ordered InTe0.5Se0.5 (space group R3m)
functional: PET-OMat-S+D3(BJ) (machine-learned potential)
volume: 32.1 Å^3/atom

GeSi2 (space group P3m1)
functional: PBEsol
remark: without LO-TO splitting
highest phonon wavenumber at q = 0 (without LO–TO splitting): 485 cm⁻¹

magnesium zinc scandium oxide (MgZnSc4O8) (space group F-43m), lattice fixed to that of MgZnIn4O8
functional: PBEsol
me*: 0.47 m₀

In6AsPO8 (space group P23)
functional: mBJ
calculated band-gap energy: 0.00 eV

strontium palladium zinc silicide (Sr2PdZnSi6) (space group Cm), under 20 GPa pressure
functional: revPBE
density of states N(E) averaged over approximately EF ± 0.2 eV: 0.213 states/eV per atom

TaW intermetallic (space group Amm2)
functional: PBE
a-axis lattice constant: 4.627 Å
b: 3.227 Å
lattice parameter c: 13.72 Å
mass density: 17.75 g/cc
⟨dNN⟩: 2.761 Å
minimum W–neighbor distance d_min: 2.735 Å

ordered CdS0.875Se0.125 (space group P3m1)
functional: HSE06+D3(BJ)
calculated band-gap energy: 1.88 eV

Ge3Si2C3 (space group P3m1)
functional: PBE
a-axis lattice constant: 3.382 Å
lattice parameter c: 11.36 Å
mass density: 4.578 g/cc
⟨dNN⟩: 1.972 Å

Cu7In3 intermetallic (space group C2)
functional: rSCAN
density of states N(E) averaged over approximately EF ± 0.2 eV: 0.252 states/eV per atom

hexagonal tungstic oxide (space group P6/mmm), under 10 GPa pressure
functional: PBEsol
a-axis lattice constant: 7.244 Å
lattice parameter c: 3.745 Å
mass density: 6.786 g/cc
⟨dNN⟩: 1.874 Å
shortest O nearest-neighbour distance: 1.872 Å
d_max from O to its first coordination shell: 1.875 Å
observed: WO3 (P21/c) at ambient pressure: density 7.16 g/cm³; WO3 (P6/mmm) at ambient pressure: a = 7.298, c = 3.899 Å (powder, diffraction)

CuHV2O6 (space group R3)
functional: PET-MAD-S 1.6+D3(BJ) (machine-learned potential)
volume: 9.1 Å^3/atom

MoPtS3Se (space group Pm)
functional: LDA
density of states N(E) averaged over approximately EF ± 0.2 eV: 0.562 states/eV per atom